First-principles data

## Co3Ni4Sn4 in P3m1
LDA results
net moment: 0.00 μB/atom

## ordered Si1.5Ge1.5N4 in Pm, #6, (010) biaxial strain, ε = +1.5%
GGA-PBEsol results
volume: 11.8 Å³/atom

## PbSn2Si in Pmm2, #25
GGA-PBE results
volume: 33.9 Å³/atom

## VInAg2O5 in P4mm, #99
r²SCAN results
density: 6.393 g/cm³
mean distance to the nearest neighbour: 2.049 Å
lattice constant a: 3.879 Å
lattice constant c: 7.968 Å
mean distance from the V site to its first shell of neighbours: 1.669 Å

## NiNbTi2Si8 in Pmm2, #25
PET-OMat-S (machine-learned potential) results
volume: 14.2 Å³/atom

## PbSi3C4 in P3m1
HSE06@PBE results
calculated band gap: 1.31 eV

## Al4SbAs3 in P-43m
rSCAN results
hole mass (harmonic mean over directions): 0.232 m_e
shear modulus (Hill average): 41.32 GPa
Young's modulus (Hill average): 103.5 GPa
elastic constant C11: 107.7 GPa
elastic constant C12: 50.50 GPa

## CuLiBr2 in P-4m2, #115, under biaxial strain of +1.5% in the (001) plane, other dimensions fixed
B3PW91 results
calculated band gap: 2.96 eV

## BaSr2Ti3O9 in P-3m1, -1% biaxial strain in the (0001) plane
GGA-PBE results
lattice constant a: 5.564 Å
lattice constant c: 6.917 Å
density: 5.373 g/cm³
mean distance to the nearest neighbour: 2.136 Å
shortest distance from O to its first shell of neighbours: 1.975 Å
longest distance from O to its first shell of neighbours: 1.982 Å

## ZrPbO2Se in P4/mmm, #123, at a pressure of 3 GPa
GGA-PBE results
volume: 18.7 Å³/atom

## RuZrGe2Si2 in C2, #5, -2% axial strain in the [010] direction
GGA-PBEsol results
energy relative to the unstrained cell: 2.528 meV/atom
uniaxial stress, positive in tension: -2.904 GPa

## PtAgCuIn in Pmmm
PET-OMat-S (machine-learned potential) results
bulk modulus: 124 GPa

## Ni3PdCo2 in P3m1, #156, (0001) biaxial strain, ε = -1.5%
GGA-PBEsol results
volume: 11.0 Å³/atom

## RuTiNb2O8 in P2/m, #10
GGA-PBE results
net moment: 0.04 μB/atom

## Ga4Se3S in P3m1
PBE+D3 results
energy of formation: -0.63 eV/atom

## marcasite-type OsP2 in Pnnm, #58, -1% axial strain in the [100] direction
GGA-PBEsol results
lattice constant a: 5.043 Å
lattice constant b: 5.902 Å
lattice constant c: 2.921 Å
density: 9.631 g/cm³
mean distance to the nearest neighbour: 2.267 Å
shortest distance from Os to its first shell of neighbours: 2.337 Å
measured: OsP2 (Pnnm): a = 5.101, b = 5.902, c = 2.918 Å (diffraction, on the paper's own axes); unstrained OsP2 (orthorhombic, Pnnm): density 9.47 g/cm³

## Fe3NiN in Pm-3m, #221
MACE-MPA-0 (machine-learned potential) results
volume: 10.5 Å³/atom

## Ga7AlP8 in P-4m2, +2.4% biaxial strain in the (001) plane, other dimensions held
HSE06@PBE results
calculated smallest direct gap: 2.097 eV

## Cu3IrN in Pm-3m, #221
revPBE results
volume: 11.9 Å³/atom

## AlN, -0.8% axial strain in the [0001] direction
LDA results
volume: 10.2 Å³/atom
measured: unstrained AlN (P63mc): volume 10.43 Å³/atom (diffraction)

## SnHfSe2Te2, 2D form
r²SCAN results
density of states within about 0.2 eV of the Fermi level: 0.246 states/eV per atom

## 2H-SiC, (0001) biaxial strain, ε = -0.75%
GW (G0W0 from LDA) results
calculated smallest direct gap: 5.127 eV
measured: unstrained SiC (cubic, F-43m): smallest direct gap 6.0 eV (300 K)

## MoSSe, 2D form
LDA results
remark: doubtful
ionization energy: 5.72 eV

## Ga2In4PAs5 in P3m1, #156, at a pressure of 1.5 GPa
GGA-PBEsol results
volume: 25.3 Å³/atom